{"formula": "NbSeSI2", "case": "sheet", "xc": "PBE0@PBE", "calculated band gap [eV]": 2.92}
{"formula": "Fe2Pt3Ni", "sg": "P2/m", "case": "(001) surface, 6.6 Å film", "xc": "WC", "calculated band gap [eV]": 0.00}
{"formula": "PdHg₂Al", "sg": "Pm, no. 6", "xc": "DFT-PBE", "calculated band gap [eV]": 0.00}
{"formula": "wolframite-type InTaO₄", "case": "(0 1 0) surface, film thickness 11.6 Å", "xc": "HSE06@PBE", "calculated band gap [eV]": 4.80}
{"formula": "Cd₅MgS₅Se", "sg": "P31m, no. 157", "case": "(101̄0) surface, film thickness 18.6 Å", "xc": "HSE06@PBE", "calculated band gap [eV]": 2.51}
{"formula": "InGaSe₂", "sg": "P3m1, no. 156", "case": "two-dimensional (2D) nanosheet, layer count 1", "xc": "hybrid DFT (HSE06)", "calculated band gap [eV]": 2.51}
{"formula": "In₂AlGaO₆", "sg": "R3, no. 146", "xc": "DFT-PBE", "calculated band gap [eV]": 1.92}
{"formula": "1T-HfS2", "sg": "P-3m1", "case": "sheet, 1 layer", "experimental value": "bulk HfS2 (1T octahedral layered, P-3m1): band gap 1.96 eV", "xc": "r²SCAN+D3(BJ)", "calculated band gap [eV]": 1.66}
{"formula": "N-melilite (Y₂Si₃N₄O₃)", "case": "(1 0 0) surface, film thickness 11.5 Å", "xc": "HSE06@PBE", "calculated band gap [eV]": 2.87}
{"formula": "SrCaBrCl₃", "sg": "R3m, no. 160", "xc": "HSE06@PBE", "calculated band gap [eV]": 6.04}
{"formula": "HfSnS₄", "sg": "P2₁, no. 4", "case": "(1 0 0) surface, film thickness 18.6 Å", "xc": "HSE06@PBE", "calculated band gap [eV]": 1.35}
{"formula": "Bi2Te2Se", "sg": "R3m", "experimental value": "Bi2Te2Se (R-3m): band gap 0.29 eV (maximum of Bi2Te3-Bi2Se3 alloy series, near this composition)", "xc": "HSE06@PBE", "calculated band gap [eV]": 0.70}
{"formula": "K₃NaTeSeO₆", "sg": "P3, no. 143", "xc": "HSE06@PBE", "calculated band gap [eV]": 5.21}
{"formula": "TiO2(B)", "sg": "C2/m", "experimental value": "band gap 3.0 eV (TiO2 (B), n-type)", "xc": "DFT-PBEsol", "calculated band gap [eV]": 2.80}
{"formula": "YSc2N3", "sg": "Immm", "case": "(010) surface, 4.7 Å film", "xc": "hybrid DFT (HSE06)", "calculated band gap [eV]": 1.62}
{"formula": "NbW2CN2", "sg": "C2", "xc": "DFT-PBE", "calculated band gap [eV]": 0.00}
{"formula": "AlGaTeSe", "sg": "P3m1, no. 156", "xc": "B3PW91", "calculated band gap [eV]": 1.76}
{"formula": "CaNi₂Ge₂", "sg": "I4/mmm, no. 139", "xc": "DFT-PBE", "calculated band gap [eV]": 0.00}
{"formula": "4H-SnS₂", "sg": "P6₃mc, no. 186", "case": "two-dimensional (2D) nanosheet, 2-layer", "experimental value": "bulk SnS2 (4-layer polytype, P63mc): band gap 2.22 eV (optical absorption)", "xc": "DFT-PBEsol", "calculated band gap [eV]": 1.37}
{"formula": "HfZr₃N₄", "sg": "Imm2, no. 44", "case": "(1 0 0) surface, film thickness 4.7 Å", "xc": "DFT (r2SCAN)", "calculated band gap [eV]": 0.00}
{"formula": "w-BN", "sg": "P63mc", "case": "(11-20) surface, 5.1 Å film", "experimental value": "bulk BN (phase not stated): band gap 5.8 eV (298 K)", "xc": "SCAN", "calculated band gap [eV]": 4.49}
{"formula": "rock-salt SrTe", "experimental value": "smallest direct gap 3.6 eV (optical spectroscopy)", "xc": "GW (G0W0@PBE)", "calculated band gap [eV]": 2.67}
{"formula": "ilmenite CdSnO₃", "sg": "R3̄, no. 148", "case": "(112̄0) surface, film thickness 8.2 Å", "experimental value": "bulk CdSnO3 (ilmenite, R-3): band gap 3.07 eV", "xc": "PBE0", "calculated band gap [eV]": 3.38}
{"formula": "B1 YS", "experimental value": "band gap 0 eV (a metal, no gap)", "xc": "DFT-PBE", "calculated band gap [eV]": 0.00}